With rMS-RPBEl, we obtain for a neutral Ba vacancy (8-fold site) in BaBr2F8 in I-4 (44-atom cell) a calculated largest energy gap near the Fermi level of 3.824 eV and a calculated gap between the highest occupied and lowest unoccupied levels of 0.000 eV. With HSE06, we obtain for Mg3Cd2ZnS6 in P3m1 a calculated largest energy gap near the Fermi level of 2.832 eV and a calculated gap between the highest occupied and lowest unoccupied levels of 2.832 eV. Calculations on the In<sub>Sr</sub> defect in scheelite-type SrMoO<sub>4</sub> (1 out of 4) with r2SCAN yield a calculated largest energy gap near the Fermi level of 2.460 eV and a calculated gap between the highest occupied and lowest unoccupied levels of 0.208 eV. With PBEsol, we obtain for the Sn<sub>Sb</sub> defect in ullmannite-type IrSbSe (1 out of 8) a calculated largest energy gap near the Fermi level of 0.992 eV and a calculated gap between the highest occupied and lowest unoccupied levels of 0.000 eV. Calculations on the neutral V<sub>S</sub> defect (site 5 of 5) in Zr<sub>2</sub>Sn<sub>2</sub>S<sub>7</sub>Se in Pm (supercell size: 24 atoms) with HSE06+D3(BJ) yield a calculated largest energy gap near the Fermi level of 1.075 eV and a calculated gap between the highest occupied and lowest unoccupied levels of 1.075 eV. With LC-ωPBE, we obtain for the Sn<sub>Nb</sub> defect (site 1 of 2) in Ta<sub>3</sub>Nb<sub>2</sub>V<sub>2</sub>N<sub>7</sub> in P3m1 (dopant: Sn, 12.5%) (remark: doubtful) a calculated largest energy gap near the Fermi level of 0.310 eV, a calculated gap between the highest occupied and lowest unoccupied levels of 0.000 eV, a total spin moment m<sub>s</sub> of the cell of 0.000 μB and a largest local spin magnetic moment μ<sub>spin</sub> of 0.001 μB. Calculations on the Li<sub>In</sub> defect in chalcopyrite CuInTe<sub>2</sub> (1 out of 8) with HSE06 yield a calculated largest energy gap near the Fermi level of 1.040 eV and a calculated gap between the highest occupied and lowest unoccupied levels of 0.000 eV. As measured, undoped CuInTe2 (chalcopyrite, I-42d) has a band gap of 0.95 eV (298 K). Calculations on Tl<sub>2</sub>PdCl<sub>3</sub>Br in Amm2 with HSE06 (remark: doubtful) yield a calculated largest energy gap near the Fermi level of 2.255 eV. With HSE06, we obtain for Li substituting for Sn in SnS2 in I41/amd (1 in 8) a calculated largest energy gap near the Fermi level of 1.551 eV and a calculated gap between the highest occupied and lowest unoccupied levels of 0.000 eV. Measurements on undoped SnS2 (hexagonal, P-3m1) find a band gap of 2.3 eV. With HSE06, we obtain for the Bi<sub>S</sub> defect (site 2 of 3) in La<sub>3</sub>CuGeS<sub>7</sub> in P6<sub>3</sub> (1 out of 14) (remark: doubtful: a hybrid seldom loses a moment, so this one has probably kept a false state from its start) a calculated largest energy gap near the Fermi level of 1.441 eV, a calculated gap between the highest occupied and lowest unoccupied levels of 0.000 eV, a total spin moment m<sub>s</sub> of the cell of 0.000 μB and a largest local spin magnetic moment μ<sub>spin</sub> of 0.000 μB. Measurements on undoped La3CuGeS7 (P63) find a band gap of 2.57 eV. With DD-r2SCANH, we obtain for Ag<sub>2</sub>W<sub>2</sub>O<sub>7</sub> in P-1 a calculated largest energy gap near the Fermi level of 3.464 eV and a calculated gap between the highest occupied and lowest unoccupied levels of 3.464 eV. Calculations on the Co<sub>Hf</sub> defect in t-HfO<sub>2</sub> (dopant: Co, 12.5%) with HISS (remark: doubtful) yield a calculated largest energy gap near the Fermi level of 3.285 eV. Experiment gives undoped HfO2 (amorphous) a band gap of 5.7 eV (electron energy loss spectroscopy). With r2SCAN+D3(BJ), we obtain for a neutral As vacancy in Na4BaAs2 in R-3m (28-atom cell) a calculated largest energy gap near the Fermi level of 0.410 eV and a calculated gap between the highest occupied and lowest unoccupied levels of 0.000 eV. With SOGGA, we obtain for the Nb<sub>Ta</sub> defect in ScGe<sub>2</sub>TaO<sub>8</sub> in I-4 (1 out of 4) a calculated largest energy gap near the Fermi level of 3.069 eV and a calculated gap between the highest occupied and lowest unoccupied levels of 3.069 eV. Calculations on a neutral W vacancy in a sheet of WMoSeTe3 (36-atom cell) with HSE06 yield a calculated largest energy gap near the Fermi level of 0.332 eV. With DD-r2SCANH, we obtain for the neutral V<sub>Zn</sub> defect (site 4 of 4) in Zn<sub>7</sub>SSe<sub>6</sub> in Imm2 (supercell size: 28 atoms) (remark: doubtful: the moment doesn't fit the electron count, so bands are partly filled on this k-mesh) a calculated largest energy gap near the Fermi level of 1.880 eV, a calculated gap between the highest occupied and lowest unoccupied levels of 0.000 eV, a total spin moment m<sub>s</sub> of the cell of 0.750 μB and a largest local spin magnetic moment μ<sub>spin</sub> of 0.243 μB. With HSE06, we obtain for MoCoGa in F-43m a calculated largest energy gap near the Fermi level of 0.317 eV and a calculated gap between the highest occupied and lowest unoccupied levels of 0.317 eV. Calculations on F substituting for Cl in ZrI2Cl in Amm2 (12.5% F) with r2SCAN+D3(BJ)-ATM yield a calculated largest energy gap near the Fermi level of 0.786 eV and a calculated gap between the highest occupied and lowest unoccupied levels of 0.275 eV. With CAM-B3LYP, we obtain for 3R β-CuCNS in R3m a calculated largest energy gap near the Fermi level of 6.318 eV and a calculated gap between the highest occupied and lowest unoccupied levels of 6.318 eV. Experimentally, it has an optical gap of 3.6 eV (β, p-type, absorption edge at 345 nm, diffuse reflectance). Calculations on the Ag<sub>Sr</sub> defect in BaSrTiS<sub>4</sub> in P2<sub>1</sub>/m (1 out of 4) with HSE06 yield a calculated largest energy gap near the Fermi level of 1.920 eV, a calculated gap between the highest occupied and lowest unoccupied levels of 0.947 eV, a total spin moment m<sub>s</sub> of the cell of 1 μB and a largest local spin magnetic moment μ<sub>spin</sub> of 0.218 μB. Calculations on SrP<sub>2</sub> in P2<sub>1</sub>/c with PBEsol+D3(BJ) yield a calculated largest energy gap near the Fermi level of 0.699 eV and a calculated gap between the highest occupied and lowest unoccupied levels of 0.699 eV. Experiment gives it a band gap of 1.3 eV (UV-vis spectroscopy). With HSE06, we obtain for the Bi<sub>P</sub> defect in BeGePAs in I2<sub>1</sub>2<sub>1</sub>2<sub>1</sub> (1 out of 16) a calculated largest energy gap near the Fermi level of 1.295 eV and a calculated gap between the highest occupied and lowest unoccupied levels of 1.295 eV. Calculations on CdZn<sub>5</sub>S<sub>5</sub>Se in Cm with MGGAC yield a calculated largest energy gap near the Fermi level of 2.546 eV and a calculated gap between the highest occupied and lowest unoccupied levels of 2.546 eV. With WC, we obtain for the neutral H<sub>i</sub> defect in Ba<sub>3</sub>Sc<sub>2</sub>WO<sub>9</sub> in P-3m1 (supercell size: 30 atoms) a calculated largest energy gap near the Fermi level of 2.430 eV and a calculated gap between the highest occupied and lowest unoccupied levels of 0.000 eV.